First-principles data

Within PBEsol, HfV3N4 in Cmmm, #65 is found to have a cell volume per atom of 9.3 Å³ per atom. In2Ge2O7 in Fd-3m was studied in PBEsol0, where its calculated minimum direct energy gap equals 3.763 eV. Experiment gives In2Ge2O7 (C2/m) a band gap of 4.43 eV. ordered Mg0.4Zn0.6O in R3m, #160 was studied in PBEsol, where its calculated minimum direct energy gap equals 1.276 eV. In the lab, Mg0.4Zn0.6O (alloy, wurtzite, P63mc) shows an optical gap of 4.35 eV (film, 298 K, approximate, excitonic absorption edge, barrier layers, optical transmittance). Within HSE06@PBE, Ba2LaTaO6 in C2/m (+2% biaxial strain in the (001) plane) is found to have a calculated bandgap energy of 5.34 eV. Within revPBE+D3(BJ), Cu3PSb in P-6m2, #187 is found to have a calculated bandgap energy of 0.00 eV. w-BN in P63mc (+2% biaxial strain in the (11-20) plane) was studied in PBEsol, where its wavenumber of the lowest-lying optical phonon at the Brillouin zone centre (negative if imaginary) equals 463.2 cm-1 and its ⟨ε_∞⟩ equals 4.691. As measured, unstrained BN (F-43m) has an electronic permittivity of 4.5. Within PBEsol, InGa2P2Sb in Imm2 is found to have a cell volume per atom of 24.3 Å³ per atom. Within SevenNet-l3i5 (machine-learned potential), ordered AlP0.25As0.75 in Pmm2, #25 (-2.4% biaxial strain in the (001) plane) is found to have a ΔE vs. the undeformed cell of 7.867 meV per atom and an average of the two in-plane principal stresses (tension taken as positive) of -2.335 GPa. Within MACE-MPA-0 (machine-learned potential), Pd3Au3Ge2 in R-3m (at 4 GPa) is found to have a cell volume per atom of 16.4 Å³ per atom. Within SevenNet-l3i5 (machine-learned potential), NaBaZrTaO6 in F-43m (remark: without LO-TO splitting) is found to have a highest Γ-point phonon frequency of 844 cm-1. BiSbTe3 in P2_1/m, #11 was studied in PBE+D3(BJ), where its unit-cell parameter a equals 7.482 angstrom, its cell length b equals 4.308 angstrom, its c-axis lattice parameter equals 10.48 angstrom, its volumetric mass density equals 7.209 g/cc, its average nearest-neighbor distance ⟨d_NN⟩ equals 3.021 angstrom and its β (conventional cell) equals 103.2 degrees. PbZnS2 in P6_3mc, #186 was studied in PBE, where its CBM effective mass equals 0.32 mₑ. Within HSEsol, cubic PbTiO3 in Pm-3m is found to have a calculated bandgap energy of 2.72 eV. AgCuNiSn in R3m, #160 (at 10 GPa) was studied in PBEsol, where its average DOS within approximately ±0.2 eV of the Fermi level equals 0.389 states/eV per atom. Within GFN1-xTB (tight binding), ordered Sn0.3Ge0.6Si0.1 in R3m, #160 (+0.5% biaxial strain in the (0001) plane) is found to have a cell volume per atom of 26.6 Å³ per atom. Within PBEsol+D3(BJ), a sheet of BiSbS3 (remark: doubtful) is found to have a CBM depth below vacuum of 5.15 eV. Within PBE, a sheet of ordered MoSe0.5S1.5 is found to have a wavenumber of the lowest-lying optical phonon at the Brillouin zone centre (negative if imaginary) of 135.1 cm-1. Within PBE+D3, LiAsO3 in R3m is found to have a wavenumber of the lowest-lying optical phonon at the Brillouin zone centre (negative if imaginary) of -123.5 cm-1. MnSb in P6_3/mmc, #194 (started as Pnma) was studied in PBEsol, where its magnetization M equals 1.44 μB/atom. When MnSb (P63/mmc) is measured, the saturation moment per atom is 1.76 μB (NiAs type). BaVO2S in Pmm2, #25 (+0.75% uniaxial strain along [010]) was studied in PBEsol, where its magnetization M equals 0.16 μB/atom. Within PBEsol, HfGeSi4Sb8 in I-4 is found to have a cell volume per atom of 25.9 Å³ per atom. wurtzite Si0.5Ge0.5 was studied in GFN1-xTB (tight binding), where its incompressibility equals 76 GPa. Within rev-vdW-DF2, ordered Sn0.75Ge0.25O in Cm, #8 (at 8 GPa) is found to have a unit-cell parameter a of 4.727 angstrom, a cell length b of 4.548 angstrom, a c-axis lattice parameter of 10.89 angstrom, a volumetric mass density of 6.991 g/cc, an average nearest-neighbor distance ⟨d_NN⟩ of 2.069 angstrom and a longest center-to-vertex distance in the Ge coordination polyhedron of 1.940 angstrom. GdRuSn in Pnma was studied in PBE+U, where its magnetization M equals 2.41 μB/atom. bixbyite La2O3 (+1.6% biaxial strain in the (111) plane) was studied in r2SCAN+D3(BJ), where its ΔE vs. the undeformed cell equals 5.440 meV per atom and its average of the two in-plane principal stresses (tension taken as positive) equals 2.933 GPa. Within PET-OMat-S (machine-learned potential), Fe2CoPdB4 in Pm, #6 is found to have an arithmetic mean of the Voigt and Reuss shear moduli of 110.5 GPa and a polycrystalline Young's modulus (Hill) of 288.9 GPa. Within PBEsol, Ca3HgO4 in P4/mmm, #123 is found to have an incompressibility of 118 GPa. Within r2SCAN+rVV10, Pt6GaBi in P4/mmm, #123 is found to have an average DOS within approximately ±0.2 eV of the Fermi level of 0.457 states/eV per atom. FePtP in P-62m, #189 was studied in LAK, where its magnetization M equals 1.00 μB/atom. Within r2SCAN, HfTaN2 in P4/mmm, #123 is found to have an average DOS within approximately ±0.2 eV of the Fermi level of 0.377 states/eV per atom and a mean magnitude of the group velocity on the Fermi surface of 9.754 10⁵ m/s. Within SevenNet-0 (machine-learned potential), Pb2ZrTiO6 in Pmm2, #25 (started as Pmm2) is found to have a wavenumber of the lowest-lying optical phonon at the Brillouin zone centre (negative if imaginary) of 44.63 cm-1. Within PBEsol, Ti4Co7Ge6 in Im-3m, #229 (-1% uniaxial strain along [111]) is found to have a ΔE vs. the undeformed cell of 1.212 meV per atom and a uniaxial stress (tension positive) of -3.068 GPa.